{"formula": "stannite copper zinc silicon selenide", "xc": "PET-OMAD-S (machine-learned potential)", "volume [Å³/atom]": 20.7}
{"formula": "orthorhombic In₃Al₂NSb₄", "sg": "Imm2, #44", "xc": "r2SCAN", "density [g/cm³]": 5.403, "mean distance to the nearest neighbour [Å]": 2.445, "lattice constant a [Å]": 4.332, "lattice constant b [Å]": 21.66, "lattice constant c [Å]": 5.892, "mean distance from the Sb site to its 4 nearest neighbours [Å]": 2.769}
{"formula": "orthorhombic Nb₄Cu", "sg": "Fmmm, #69", "xc": "PET-OMAD-S (machine-learned potential)", "formation energy [eV/atom]": 0.05}
{"formula": "trigonal ZrSnS₂Te₂", "sg": "P3m1, #156", "case": "uniaxial [11-20] strain of +1.5%, laterally clamped", "xc": "HISS", "calculated band gap [eV]": 0.00}
{"formula": "rhombohedral Al₄NP₂As", "sg": "R3m, #160", "case": "lattice parameters set to Ga₄NP₂As values", "xc": "r2SCAN", "lowest optical phonon at the zone centre (negative if imaginary) [cm⁻¹]": 76.14}
{"formula": "hexagonal ZrZnCu", "sg": "P-6m2, #187", "xc": "r2SCAN", "remark": "doubtful", "phonon-limited resistivity at 300 K [μΩ cm]": 47.6}
{"formula": "tetragonal TiRuAl₂", "sg": "P4/mmm, #123", "xc": "r2SCAN", "density of states within about 0.2 eV of the Fermi level [states/eV per atom]": 0.792, "mean Fermi velocity [10⁵ m/s]": 3.450, "shear modulus (Hill average) [GPa]": 91.17, "Young's modulus (Hill average) [GPa]": 227.9, "elastic constant C11 [GPa]": 271.0, "elastic constant C12 [GPa]": 99.98}
{"formula": "fcc palladium", "case": "ε_[111] = -1.6%, uniaxial", "experiment": "unstrained Pd (Fm-3m): volume = 14.75 Å³/atom (diffraction)", "xc": "r²SCAN-L", "volume [Å³/atom]": 15.2}
{"formula": "tetragonal ordered ZnS₀.₅Se₀.₅", "sg": "I-42d, #122", "xc": "r²SCAN+D4", "volume [Å³/atom]": 20.8}
{"formula": "rhombohedral Cd₂HfSnO₆", "sg": "R3, #146", "case": "biaxially strained by +1.5% in the (0001) plane", "xc": "PBEsol", "lowest optical phonon at the zone centre (negative if imaginary) [cm⁻¹]": 73.45, "mean electronic relative permittivity": 5.098, "long-wavelength refractive index (mean over directions)": 2.258, "birefringence (extraordinary less ordinary index)": -0.084}
{"formula": "tetragonal Zr₂NbTe₂", "sg": "I4/mmm, #139", "xc": "PBEsol+DMFT", "largest lasting moment of a d shell in the paramagnet [μB]": 0.158, "largest instantaneous moment of a d shell [μB]": 1.755, "mass enhancement of the quasiparticles": 1.071}
{"formula": "CsKCa2As2", "sg": "P4mm", "xc": "PBEsol", "lowest optical phonon at the zone centre (negative if imaginary) [cm⁻¹]": 44.93, "mean electronic relative permittivity": 6.152, "long-wavelength refractive index (mean over directions)": 2.480}
{"formula": "tetragonal ordered Mg₀.₅Cd₀.₅Se", "sg": "P-4m2, #115", "case": "biaxially strained by +1.5% in the (100) plane", "xc": "r2SCAN", "remark": "without LO-TO splitting", "highest zone-center phonon frequency [cm-1]": 312}
{"formula": "tetragonal Fe₅SiAs", "sg": "P4/mmm, #123", "case": "biaxially strained by -3% in the (001) plane", "xc": "PBEsol", "remark": "without LO-TO splitting", "highest zone-center phonon frequency [cm-1]": 335}
{"formula": "tetragonal MoRh", "sg": "P4/mmm, #123", "xc": "PBEsol", "volume [Å³/atom]": 14.3}
{"formula": "Al4NPBi2", "sg": "Pm", "xc": "MACE-MPA-0 (machine-learned potential)", "remark": "doubtful: it relaxed to a cell whose proportions differ from the given one's by over 8%", "shear modulus (Hill average) [GPa]": 13.53, "Young's modulus (Hill average) [GPa]": 37.65, "Poisson's ratio (Hill average)": 0.392, "longitudinal speed of sound in a polycrystal [km/s]": 3.798, "transverse speed of sound in a polycrystal [km/s]": 1.601, "elastic Debye temperature [K]": 191.0}
{"formula": "rhombohedral SrMg₂Cu", "sg": "R3m, #160", "xc": "HSE06", "density of states within about 0.2 eV of the Fermi level [states/eV per atom]": 0.578, "mean Fermi velocity [10⁵ m/s]": 6.496}
{"formula": "Li2CsCl3", "sg": "Immm", "xc": "PET-MAD-S 1.6 (machine-learned potential)", "lowest optical phonon at the zone centre (negative if imaginary) [cm⁻¹]": 64.93}
{"formula": "tetragonal ordered BeSe₀.₅Te₀.₅", "sg": "I-42d, #122", "xc": "r²SCAN+D3(BJ)", "volume [Å³/atom]": 19.4}
{"formula": "trigonal ordered Mg₀.₅Cd₀.₅S₀.₂₅Se₀.₇₅", "sg": "P3m1, #156", "xc": "HISS", "volume [Å³/atom]": 26.4}
{"formula": "L10 NiFe", "sg": "P4/mmm, #123", "case": "(110)-plane biaxial strain: +1.5%, cell clamped out of plane", "xc": "HSE03", "lowest optical phonon at the zone centre (negative if imaginary) [cm⁻¹]": 196.7}
{"formula": "monoclinic ordered K₁.₅Rb₀.₅GeAs₂", "sg": "Cm, #8", "case": "ε_[100] = +1%, uniaxial", "xc": "r2SCAN", "volume [Å³/atom]": 31.8}
{"formula": "orthorhombic La₃ScS₄", "sg": "Cmmm, #65", "xc": "r2SCAN", "density of states within about 0.2 eV of the Fermi level [states/eV per atom]": 0.530}
{"formula": "orthorhombic ordered In₀.₅Al₀.₅N", "sg": "Pmn2₁, #31", "case": "ε_[010] = -1.6%, uniaxial", "xc": "PBEsol", "energy relative to the unstrained cell [meV/atom]": 2.449, "uniaxial stress, positive in tension [GPa]": -3.696}